Computed values

- AgRbTe in P4/nmm, no. 129: GGA-PBEsol V/N 31.5 Å³ per atom
- rutile IrO2: SevenNet-l3i5 (machine-learned potential) V/N 11.0 Å³ per atom [observed: volume 10.68 Å³/atom (diffraction)]
- ordered Ta0.5Nb0.5Ru in P4/mmm, no. 123: rSCAN V/N 15.9 Å³ per atom
- TaAlPb2O6 in Fm-3m, no. 225, -3% isotropic strain within the (001) plane: HSE06 hybrid DFT V/N 11.7 Å³ per atom
- In2Ga2BSb5 in I-4m2: r2SCAN meta-GGA V/N 28.9 Å³ per atom
- V2Ta in Cmcm, no. 63: PET-OMAD-S (machine-learned potential) V/N 14.5 Å³ per atom [observed: V2Ta (Fd-3m): volume 15.29 Å³/atom (diffraction)]
- HfInPd2 in P4/mmm, no. 123: TPSS V/N 18.0 Å³ per atom
- IrTaCa in P4/nmm, no. 129: SOGGA11 V/N 24.6 Å³ per atom
- B20 AlPt in P2_13, no. 198, -0.8% isotropic strain within the (111) plane: r2SCAN meta-GGA V/N 14.4 Å³ per atom
- ZrS3 in P2_1/m, no. 11: HSE06+D3(BJ) V/N 19.7 Å³ per atom
- Pb3HgSe2Te2 in R3m: GGA-PBEsol V/N 29.3 Å³ per atom
- GaCsAsH in P3m1, no. 156: PET-OMat-S (machine-learned potential) V/N 25.7 Å³ per atom
- Zr4PdZn in P4/mmm: r2SCAN meta-GGA V/N 20.1 Å³ per atom
- Au2HgSiS3Te in Cm: HSE06 hybrid DFT V/N 26.5 Å³ per atom
- NbPt2 in I4/mmm: HISS+SOC V/N 15.9 Å³ per atom [observed: NbPt2 (Immm): volume 15.60 Å³/atom (diffraction)]
- Au2SrBa3O4Br2 in Cm, no. 8: GGA-PBEsol V/N 25.2 Å³ per atom